crystal & space group & system & theory & remark & result & measured \\
\hline
K2PbHgCl6 & R3 & Sr dopant on a K site (site 2 of 2), 1 in 6 & LDA & doubtful: the moment doesn't fit the electron count, so bands are partly filled on this k-mesh & calculated widest gap near the Fermi level 1.320 eV; calculated gap between filled and empty levels 0.000 eV & - \\
Sc4ZrN4 & I4/m & - & PET-MAD-S 1.6 (machine-learned potential) & - & energy of formation -2.0 eV per atom & - \\
ordered FeSi4As1.5P2.5 & P1 & - & HSE06 & - & mean distance from As to its 4 nearest neighbours 2.369 Å & - \\
α-NiMoO4 & - & W dopant on a Mo site (site 1 of 2), 1 in 4 & r2SCAN & - & net spin moment of the cell 8 μB; largest spin moment on one atom 1.667 μB & - \\
SnIrPtO6 & Cm & - & rev-vdW-DF2 & - & volume 12 Å³ per atom & - \\
In5Sn & R32 & (10-10) surface, 6.6 Å film & HSE06 & - & work function 4.0 eV & - \\
ordered CdS0.6Te0.4 & Imm2 & - & HSE06 & - & energy of formation -0.7 eV per atom & - \\
ScIn2Hf4N7 & C2/m & - & r2SCAN & - & lattice constant a 14.09 Å; lattice constant b 3.215 Å; lattice constant c 7.935 Å & - \\
CoCu2Al3 & P3m1 & neutral Al vacancy (next to 9 Al and 3 Cu), 54-atom cell, from the pure elements & MACE-MPA-0 (machine-learned potential) & - & defect formation energy 0.7 eV & - \\
Pt5Ag4 & I4/mmm & (110) slab, 12.0 Å film & r2SCAN & - & density of states within about 0.2 eV of the Fermi level 0.757 states/eV per atom & - \\
FeSeS & P213 & (001) surface, 11.0 Å film & TASK & - & ionization potential 4.9 eV & - \\
ScAuAl & P-62c & - & r2SCAN & - & energy of formation -0.8 eV per atom & - \\
Hf5ScAu8 & Amm2 & - & r²SCAN+SOC & doubtful: the average over energy may be far from the value at the Fermi level itself, and can even change the other way & density of states within about 0.4 eV of the Fermi level 0.555 states/eV per atom & - \\
Sn2PtSe2S4 & Cm & - & r²SCAN+D3(BJ) & - & hole mass (harmonic mean over directions) 0.668 m_e; energy of mixing from Sn2PtS6 and Sn2PtSe6 in the C2/m structure 15.69 meV/atom & - \\
LaRh2Cu4 & I4/mmm & - & MS1 & - & density of states within about 0.4 eV of the Fermi level 0.741 states/eV per atom & - \\
ordered Ba0.5Sr1.5Zn & P4mm & (110) slab, 11.1 Å film & vdW-DF & doubtful: it includes the strain energy of another functional's geometry & surface energy 0.7 J/m² & - \\
FePd2Ni5 & Pbam & - & PBEsol & - & density of states within about 0.4 eV of the Fermi level 1.174 states/eV per atom; spin polarisation near the Fermi level -54.77 %; largest spin moment on one atom 2.959 μB & - \\
TiAlN2 & P3m1 & - & PBEsol & - & lattice constant a 3.156 Å; lattice constant c 5.225 Å; density 3.790 g/cm³; mean distance to the nearest neighbour 1.920 Å; mean distance from Ti to its 4 nearest neighbours 1.978 Å & - \\
CuAuO2 & P6_3/mmc & (10-10) slab, 12.9 Å film & optPBE-vdW & doubtful: it includes the strain energy of another functional's geometry & surface energy 0.5 J/m² & - \\
B2 VRu & Pm-3m & Ca dopant on a vanadium site, 12.5% Ca & HSE06 & - & density of states within about 0.4 eV of the Fermi level 0.447 states/eV per atom; spin polarisation near the Fermi level 66.49 %; net spin moment of the cell 5.734 μB; largest spin moment on one atom 1.705 μB & - \\
In3GaPAs3 & P3m1 & (11-20) surface, 6.3 Å film & HSE06 & - & electron affinity 4.1 eV & - \\
InAlBi2 & I-42d & (110) surface, 4.6 Å film & HSE06 & - & calculated smallest direct gap 1.651 eV & - \\
V2Ru & - & (0001)-cut slab, about 13 Å thick ({111} on the underlying cubic axes) & HISS & - & calculated band gap 0.0 eV & - \\
Fe2Al & P-3m1 & (0001) slab, 12.7 Å film & PBEsol & - & mean distance to the nearest neighbour 2.379 Å; distance between the film's outermost nuclei 11.35 Å; shortest distance between two atoms 2.248 Å & - \\
Ti2Pd2In & P4/mbm & (100) slab, 11.0 Å film & HSE06 & - & calculated band gap 0.0 eV & - \\
GeI2 & R-3m & sheet, 1 layer & HSE06 & - & calculated band gap 2.8 eV & bulk GeI2 (P-3m1): band gap = 2.59 eV (optical measurement) \\
ordered Mg0.4Cd0.6S0.6Se0.4 & R3m & - & PBEsol+D3 & - & hole mass (harmonic mean over directions) 0.358 m_e & - \\
CaLa3Te4 & P63/mmc & - & r2SCAN & - & lattice constant a 4.526 Å; lattice constant c 30.73 Å & - \\
LaY3As4 & Cmmm & neutral As self-interstitial, 48-atom cell & r2SCAN & - & largest shift of a host atom 0.457 Å & - \\
Nb5Al & Cmmm & (010) slab, 6.8 Å film & HSE06 & - & calculated band gap 0.0 eV & - \\
Rh2Sn & Pnma & (110) slab, 8.4 Å film & HSE12 & - & work function 4.3 eV & - \\
TiMo3S2Te6 & P3m1 & - & r2SCAN & - & density of states within about 0.4 eV of the Fermi level 0.259 states/eV per atom & - \\